{"compound": "GaAl4As5", "space_group": "Imm2, orthorhombic", "method": "MACE-MPA-0 (machine-learned potential)", "G_VRH [GPa]": 34.84, "aggregate Young's modulus Y (VRH) [GPa]": 91.38}
{"compound": "diamond-cubic Ge", "space_group": "Fd-3m", "system": "(111) surface, 16.6 Å film, hydrogen-capped", "method": "HSE06 hybrid DFT", "computed energy gap [eV]": 0.84}
{"compound": "CaGe", "system": "(001)-oriented slab, ~8 Å thick", "method": "DFT-LDA", "electronic density of states near the Fermi level (within about 0.2 eV) [states/eV per atom]": 0.491}
{"compound": "2H-GeC(10-10) surface", "system": "11.2 Å layer with hydrogen surface passivation", "method": "DFT (PBEsol)", "centre-to-centre vertical distance between the film's highest and lowest atoms other than hydrogen [Å]": 9.295, "minimum interatomic distance excluding H atoms [Å]": 1.968}
{"compound": "O3-NaCrO2", "system": "neutral Cr vacancy, 28-atom simulation cell", "method": "r2SCAN meta-GGA", "remark": "not the ground state", "avg. 1NN radial relaxation around the defect (+ outward, − inward) [Å]": 0.216, "maximum host-atom displacement Δr_max [Å]": 0.243}
{"compound": "GeSiO4(010) surface", "space_group": "Cmmm, orthorhombic", "system": "12.4 Å slab", "method": "r2SCAN meta-GGA", "ionization potential (IP) [eV]": 8.17}
{"compound": "YRh2Ge2", "space_group": "I4/mmm, tetragonal", "method": "r2SCAN meta-GGA", "cell volume per atom [Å³ per atom]": 17.4, "measured": "volume 17.18 Å³/atom (diffraction)"}
{"compound": "cubic CsPbBr3", "space_group": "Pm-3m, cubic", "method": "PW91", "computed energy gap [eV]": 1.80}
{"compound": "Pt2GeSi", "space_group": "P21/c, monoclinic", "method": "DFT (PBEsol)", "a-axis length [Å]": 5.679, "b [Å]": 6.005, "length of lattice vector c [Å]": 9.246, "theoretical density [g/cc]": 13.08, "mean NN distance [Å]": 2.436, "conventional unit cell angle β [°]": 127.8}
{"compound": "Ti2TaAlC2", "space_group": "P63mc, hexagonal", "method": "MACE-MPA-0 (machine-learned potential)", "G_VRH [GPa]": 125.1, "aggregate Young's modulus Y (VRH) [GPa]": 305.6, "elastic stiffness constant C11 [GPa]": 367.2, "elastic stiffness constant C12 [GPa]": 99.96, "elastic stiffness constant C13 [GPa]": 101.0, "elastic stiffness constant C33 [GPa]": 309.3}
{"compound": "Sb2S3", "system": "freestanding sheet, biaxial strain ε_∥ = -0.5%", "method": "DFT (PBE)", "CBM depth below vacuum [eV]": 4.90}
{"compound": "VSnS4", "space_group": "P2/m, monoclinic", "system": "freestanding sheet, 1-layer slab", "method": "PBE+D3(BJ)", "formation enthalpy [eV/atom]": -0.56}